Calculations on BaTiSe3 in P63/mmc (-1% uniaxial strain along [0001]) with r²SCAN (remark: doubtful) yield an average DOS within approximately ±0.2 eV of the Fermi level of 0.299 states/eV per atom.
With HSE, we obtain for Mo$_2$S$_2$SeTe in P2$_1$/m, no. 11 a calculated band gap E$_g$ of 0.00 eV.
With GGA-PBEsol, we obtain for Ni$_5$In in Cmmm, no. 65 (collinear AFM, moments changing sign from one (100) plane to the next) (remark: doubtful) a total magnetic moment per atom of 0.00 μB per atom.
With r2SCAN+rVV10, we obtain for SbAlPAs in R3m an average DOS within approximately ±0.2 eV of the Fermi level of 0.316 states/eV per atom and a Fermi-surface average of v$_F$ of 10.00 10⁵ m/s.
With HSE, we obtain for YHfPt2 in P4/mmm a calculated band gap E$_g$ of 0.00 eV.
With r2SCAN+SOC, we obtain for FePt$_2$Ni in P4/mmm, no. 123 (biaxial ε$_∥$ = +0.75%, (001) plane) an average DOS within approximately ±0.2 eV of the Fermi level of 0.611 states/eV per atom, a largest local magnetic moment (spin contribution) of 3.437 μ_B and a largest magnitude of the atomic orbital moment μ$_L$ of 0.073 μ_B.
Calculations on C2H6Cl5SeTa in Cmc21 (+2.25% shear strain between [001] and [100]) with PBE0 (remark: doubtful: the cell may not be fully relaxed) yield a calculated band gap E$_g$ of 3.98 eV.
Calculations on Sc$_2$Ni$_9$Ga in P4/mmm, no. 123 with r²SCAN (remark: doubtful; without LO-TO splitting) yield a highest optical phonon frequency at Γ of 291 cm-1.
With BEEF-vdW, we obtain for TiCuGa2 in Cmcm an E$_f$ of -0.22 eV per atom.
With r²SCAN, we obtain for Al$_2$In$_2$NPAs$_2$ in Pmm2, no. 25 a V/N of 21.0 Å³/atom.
With rMS-RPBEl, we obtain for InMgSb in R3m (-3.6% biaxial strain in the (0001) plane) an average DOS within approximately ±0.2 eV of the Fermi level of 0.347 states/eV per atom.
Calculations on Co$_7$MnNi$_2$ in P3m1, no. 156 with MACE-MPA-0 (machine-learned potential) yield a Hill-averaged shear modulus G$_H$ of 91.14 GPa, a Young's modulus E in the Hill approximation of 235.7 GPa, an elastic stiffness constant C$_{11}$ of 324.6 GPa, an elastic stiffness constant C$_{12}$ of 146.4 GPa, an elastic stiffness constant C$_{13}$ of 100.8 GPa and an elastic stiffness constant C$_{33}$ of 365.4 GPa.
With r²SCAN, we obtain for Mg$_4$In$_4$Al in Cm, no. 8 an average DOS within approximately ±0.2 eV of the Fermi level of 0.404 states/eV per atom.
Calculations on Ag$_4$In$_3$Sn$_3$ in P2/c, no. 13 (lattice fixed to that of Ni$_4$In$_3$Sn$_3$) with HISS yield an average DOS within approximately ±0.4 eV of the Fermi level of 0.236 states/eV per atom.
Calculations on CoTeI in P21/m with HSE yield a calculated minimum direct band gap of 1.394 eV.
With PET-OMAD-S (machine-learned potential), we obtain for chalcopyrite magnesium silicon diphosphide (uniaxial strain ε = +0.5% along [100]) a V/N of 20.7 Å³/atom. Experiment gives unstrained MgSiP2 (I-42d) a volume of 20.65 Å³/atom (diffraction).
Calculations on V$_2$Ru in P-3m1, no. 164 with LDA yield a calculated band gap E$_g$ of 0.00 eV.
Calculations on InAl$_3$P$_4$ in Amm2, no. 38 with r²SCAN yield an electron effective mass of 0.33 m_0.
With EAM (force field), we obtain for Ti$_3$Ni$_{13}$ in P-6m2, no. 187 an incompressibility of 148 GPa.
With LDA (VWN), we obtain for calcium astatide in P-3m1, no. 164 (biaxial ε$_∥$ = +2%, (0001) plane) a hole conductivity effective mass (directional harmonic mean) of 0.549 m_0.
With MACE-MPA-0 (machine-learned potential), we obtain for HfPt$_6$Ag in Amm2, no. 38 an E$_f$ of -0.56 eV per atom.
With MS2, we obtain for TaNbSe in P4mm, no. 99 (remark: doubtful: it includes the strain energy of another functional's geometry) an E$_f$ of -0.52 eV per atom.
Calculations on B1 aluminium nitride (uniaxial strain ε = -1.5% along [001]) with GGA-PBEsol yield a V/N of 8.2 Å³/atom. In experiments on unstrained AlN (P63mc), the volume is 10.43 Å³/atom (diffraction).
Calculations on MnCoNi$_{14}$ in Amm2, no. 38 (uniaxial strain ε = -1.2% along [010]) with GGA-PBEsol yield a total magnetic moment per atom of 0.82 μB per atom.
Calculations on V$_2$PdAgS$_4$ in P312, no. 149 with PET-MAD-S 1.6 (machine-learned potential) yield a lowest zone-center optical phonon frequency (negative if imaginary) of 34.62 cm-1.
Calculations on SrAgAsS$_4$ in I-4, no. 82 (lattice fixed to that of BaAgAsS$_4$) with HSE yield a calculated minimum direct band gap of 3.072 eV.
With r²SCAN, we obtain for In$_4$SnS$_4$ in Pa-3, no. 205 a hole conductivity effective mass (directional harmonic mean) of 0.542 m_0.
With GGA-PBEsol, we obtain for Fe2MnPdNi4 in P4/mmm an incompressibility of 190 GPa.
Calculations on HfZrTiN$_3$ in Cm, no. 8 with GGA-PBEsol yield a V/N of 10.8 Å³/atom.
Calculations on Ba$_2$SrFe$_3$O$_9$ in P-3m1, no. 164 (shear strain of +0.75% between the [11-20] and [1-100] directions) with PBEsol+DMFT yield a highest long-lived on-site d-electron moment in the paramagnetic (PM) phase of 3.822 μ_B and a highest instantaneous on-site magnetic moment of the d electrons of 3.975 μ_B.
Calculations on Co$_3$Au$_3$Sn$_2$ in Pm, no. 6 (uniaxial strain ε = +1% along [010]) with GGA-PBEsol yield a lattice constant a of 5.284 Å, a unit-cell parameter b of 4.299 Å, a c of 5.486 Å, a crystal density of 13.40 g/cm³, a mean distance to the closest neighbouring atom of 2.616 Å and a minimum first-shell distance around Co of 2.564 Å.
With r²SCAN, we obtain for RhCu3Pd2 in P4/mmm a V/N of 13.2 Å³/atom.